Simulation summary

crystal  space group  method  theoretical smallest direct band-gap energy Eg,dir [eV]  experiment
ordered In0.2Al0.8Sb  Imm2  HSE06  1.68  -
KMgSb  P4/nmm  HSE06  1.90  -
Pb2SnBr6  I4/mmm  HSE06  3.54  -
wurtz-stannite AgCd2GaSe4  -  HSE06  1.53  band gap 1.7 eV (293 K, optical absorption edge)